First-principles data

| Compound | Space group | System | Functional | Remark | Atomic volume [Å³ per atom] | measured |
|---|---|---|---|---|---|---|
| ordered Cd$_{0.5}$Zn$_{0.25}$Hg$_{0.25}$Se$_{0.5}$Te$_{0.5}$ | Pc, No. 7 | superlattice with 2/2 periodicity | PET-MAD-S 1.6 (machine-learned potential) | - | 30.4 | - |
| ordered GeS$_{0.5}$Se$_{0.5}$ | Cm, No. 8 | - | PET-MAD-S 1.6 (machine-learned potential) | doubtful: it relaxed to a cell whose proportions differ from the given one's by over 8% | 22.5 | - |
| ordered MnCoSb$_{0.5}$As$_{0.5}$ | P$\bar{4}$m2, No. 115 | superlattice with 1/1 periodicity | PET-OMat-S (machine-learned potential) | - | 15.2 | - |
| matlockite-type BaFBr | P4/nmm | - | PBEsol | - | 24.7 | volume 25.20 Å³/atom (diffraction) |